First-principles data

palmierite-type Sr3(PO4)2
functional: optB88-vdW
volume: 13 Å³ per atom
measured: volume = 12.69 Å³/atom (diffraction)

chalcopyrite ZnSiAs2
functional: HSEsol
calculated least direct gap: 1.67 eV
measured: smallest direct gap = 2.13 eV (chalcopyrite, 298 K)

Cu12Sb4S13 in I-43m
functional: BLYP
volume: 21 Å³ per atom
measured: volume = 19.00 Å³/atom (295 K, diffraction)

zinc-blende CdTe
functional: rev-vdW-DF2
volume: 35 Å³ per atom
measured: volume = 34.01 Å³/atom (diffraction)

monoclinic neodymium titanium oxide (Nd2Ti2O7) in P2_1, No. 4
functional: RPBE
volume: 13 Å³ per atom
measured: volume = 12.25 Å³/atom (diffraction)

pyrite-type SiAs2 in Pa-3
functional: r²SCAN+rVV10
volume: 18 Å³ per atom
measured: volume = 18.21 Å³/atom (diffraction)

tetragonal Zn3P2S8 in P-4n2, No. 118
functional: PBE+D3
formation energy: -0.5 eV per atom

PrPt2 in Fd-3m
functional: PBEsol
formation energy: -1.0 eV per atom

monoclinic chromium phosphide (CrP4) in C2/c, No. 15
functional: LAK
spin moment of Cr: 2.11 μB

KIn(TeO3)2 in Pnma, on the r2SCAN structure
functional: DD-RSH-CAM with spin-orbit coupling
calculated least direct gap: 5.37 eV

alpha-Bi2Se3
functional: revPBE+D3
lattice constant a: 4.120 Å
lattice constant c: 28.137 Å
measured: a = 4.136, c = 28.615 Å (rhombohedral tetradymite-type, hexagonal setting)

huntite-type YAl3(BO3)4
functional: revPBE
isotropic shear modulus: 81.9 GPa
isotropic Young's modulus: 213 GPa
isotropic Poisson's ratio: 0.299
elastic constant C11: 367 GPa
elastic constant C12: 180 GPa
elastic constant C13: 80.2 GPa
measured: C11 = 404.7 GPa (295 K, ultrasonic pulse-echo), C12 = 211.4 GPa (295 K, ultrasonic pulse-echo), C13 = 97.5 GPa (295 K, ultrasonic pulse-echo)